DFT results

Task: estimate the r2SCAN result for Pr3MgIn2 in P-3m1.
Answer: formation energy -0.49 eV/atom

Q: What does r2SCAN+rVV10 give for BaGe (barium monogermanide) in Cmcm?
A: The volume is 32.4 Å³/atom.
As measured, BaGe (Cmcm) has a volume of 32.45 Å³/atom (diffraction).

Task: estimate the r2SCAN result for a Si interstitial (Si_i) in UZrC2 in R-3m.
Answer: change of the cell's net moment with one Si atom added 0.47 μB

Task: estimate the r2SCAN result for a neutral vacant Br site (Va_Br) in Na4OBr2 in I4/mmm (bromine chemical potential at its upper limit).
Answer: formation energy 4.32 eV

Q: What does r2SCAN give for Ca2Mg2Ga15 in R-3m?
A: The volume is 19.2 Å³/atom.

Q: What does r2SCAN+rVV10 give for AgCd3 in P-6m2?
A: The density is 9.44 g/cm³, the energy above competing phases is 24 meV/atom, the cohesive energy is 1.82 eV/atom and the states at Fermi level is 0.27 per eV per atom.

Q: What does r2SCAN give for the (103) facet of Ag3SnTe4 in I-42m (remark: perhaps lowered by a distortion)?
A: The surface energy is 0.31 J/m2.

Q: What does r2SCAN+U give for LiLa3MnO7 in P21/m?
A: The density is 6.58 g/cm³ and the energy above competing phases is -27 meV/atom.

Q: What does r2SCANh give for orthorhombic ruthenium sesquisilicide?
A: The calculated least direct gap is 1.10 eV, the density is 7.01 g/cm³ and the energy above competing phases is -21 meV/atom.
In experiments on Ru2Si3 (Pbcn), the band gap is 1.04 eV (orthorhombic, single crystal) and the density is 6.96 g/cm³ (orthorhombic Ru2Ge3 type, X-ray density).

Q: What does r2SCAN+rVV10 give for ErZnAsO in P4/nmm (remark: 4f levels left out)?
A: The calculated band gap is 1.54 eV.

Task: estimate the r2SCAN+rVV10 result for the (101) facet of La3Si2O in C2/c.
Answer: surface energy 0.96 J/m2

Q: What does r2SCAN give for Sc6TeSe3 in P21/m?
A: The volume is 22.4 Å³/atom.

Q: What does RPBE give for the (001) facet of ZrNiGe2 in P4/nmm?
A: The adsorption energy of H by RPBE is -0.147 eV, the adsorption energy of CO by RPBE is -1.31 eV and the adsorption energy of H less that of CO by RPBE is 1.16 eV.

Q: What does r2SCAN give for the (102) surface of HfSe2S in P21/m?
A: The surface energy is 0.13 J/m2.

Q: What does r2SCAN give for CaBi2Ta2O9 in Cmc21?
A: The net magnetic moment is 0.00 μB/atom.

Task: estimate the HSE06 result for HgAu2GeSeS3 in Cm.
Answer: calculated least direct gap 1.19 eV and calculated band gap with spin-orbit coupling 1.12 eV